{"compound": "HfZrTe2O8", "space_group": "P21", "method": "r2SCAN+D4", "average volume per atom [Å³ per atom]": 12.6}
{"compound": "hexagonal LaPd3Al2", "space_group": "P6/mmm", "method": "r2SCAN", "average volume per atom [Å³ per atom]": 18.3}
{"compound": "trigonal Tl2Si2O5", "space_group": "P321", "method": "r2SCAN+rVV10", "average volume per atom [Å³ per atom]": 17.6}
{"compound": "cubic Ba2PbZrO6", "space_group": "Fm-3m", "method": "r2SCAN", "average volume per atom [Å³ per atom]": 15.3}
{"compound": "monoclinic TlCu3Se2", "space_group": "C2/m", "method": "r2SCAN", "average volume per atom [Å³ per atom]": 19.7}
{"compound": "SmSI", "space_group": "R-3m", "method": "rev-vdW-DF2", "average volume per atom [Å³ per atom]": 32.5, "measured": "volume 32.42 Å³/atom (diffraction)"}
{"compound": "tetragonal LiHfGe", "space_group": "P4/nmm", "method": "PBE", "average volume per atom [Å³ per atom]": 17.3}
{"compound": "trigonal NpCu2As2", "space_group": "P-3m1", "method": "r2SCAN", "average volume per atom [Å³ per atom]": 18.9}